DFT results

Formula, Symmetry, Case, Theory, Atomic volume [Å³/atom], experimental value
cadmium mercury selenide Cd2HgSe3, I-4m2, -, Stillinger-Weber (force field), 27.8, -
cubic titanium(II) hydride, -, -, MACE-MPA-0 (machine-learned potential), 7.1, volume 7.42 Å³/atom (diffraction)
rock-salt magnesium selenide, -, -, PBEsol+D3(BJ), 19.9, -
fluorite-type PtGa2, Fm-3m, -, r²SCAN, 17.4, volume 17.21 Å³/atom (diffraction)
fcc calcium metal, Fm-3m, -, r²SCAN, 43.2, volume 43.34 Å³/atom (diffraction)
ordered Al0.5In0.5Sb, P-4m2, -, PET-OMAD-S (machine-learned potential), 31.7, -
Be, P63/mmc, +2.4% uniaxial strain along [0001], MACE-MPA-0 (machine-learned potential), 7.9, unstrained Be (P63/mmc): volume 8.11 Å³/atom (diffraction)
cubic boron monoarsenide, F-43m, (001) in-plane biaxial strain of +2.25%, GFN1-xTB (tight binding), 13.5, unstrained BAs (F-43m): volume 13.63 Å³/atom (diffraction)
L12 TiPd3, -, uniaxial [001] strain of +1.6%, LDA, 14.2, unstrained TiPd3 (Pm-3m): volume 13.94 Å³/atom (diffraction)
TiRu3Al2, P-3m1, -, PBEsol, 13.5, -
B2 YRh, Pm-3m, -, r²SCAN, 19.9, volume 19.77 Å³/atom (diffraction)
sodium zinc antimonide, P4/nmm, (001) in-plane biaxial strain of +2%, PET-OMAD-S (machine-learned potential), 24.4, unstrained NaZnSb (P4/nmm): volume 24.61 Å³/atom (diffraction)
Ti2AlC MAX phase, -, (0001) in-plane biaxial strain of +2%, PBEsol, 14.0, -
aluminium nitride, -, (10-10) in-plane biaxial strain of +1%, MEAM (force field), 10.5, unstrained AlN (P63mc): volume 10.43 Å³/atom (diffraction)
Al2PAs, P3m1, +2.4% biaxial strain in the (0001) plane, PBEsol, 22.4, -
calcium magnesium antimonide CaMg2Sb2, P-3m1, -, r²SCAN, 28.5, volume 28.51 Å³/atom (diffraction)
strontium palladium arsenide SrPd2As2, I4/mmm, -, r²SCAN, 19.9, -
RuIrGeSi, P4mm, -, r2SCAN+SOC, 13.5, -
tantalum diarsenide, I4/mmm, -, PBEsol, 16.3, -
carborundum, P-6m2, (0001) in-plane biaxial strain of -1.5%, LDA, 12.9, unstrained SiC (R3m): volume 10.36 Å³/atom (diffraction)
tantalum molybdenum nitride TaMoN2, P-6m2, -, PBE, 10.5, -
ordered Sn0.125Si0.875, P-43m, -, PET-OMAD-S (machine-learned potential), 21.6, -
B2 ScMg, -, -, PBEsol, 22.6, -
VFeP, F-43m, -, PET-OMat-S (machine-learned potential), 12.6, -